First-principles data

Na3AsSe3 in No. 198, +1.2% biaxial strain in the (001) plane
functional: PET-MAD-S 1.6 (machine-learned potential)
atomic volume: 25.5 A^3/atom

Rh6B2Sn5 in No. 189
functional: SevenNet-l3i5 (machine-learned potential)
atomic volume: 16.7 A^3/atom
measured: volume 15.92 Å³/atom (diffraction)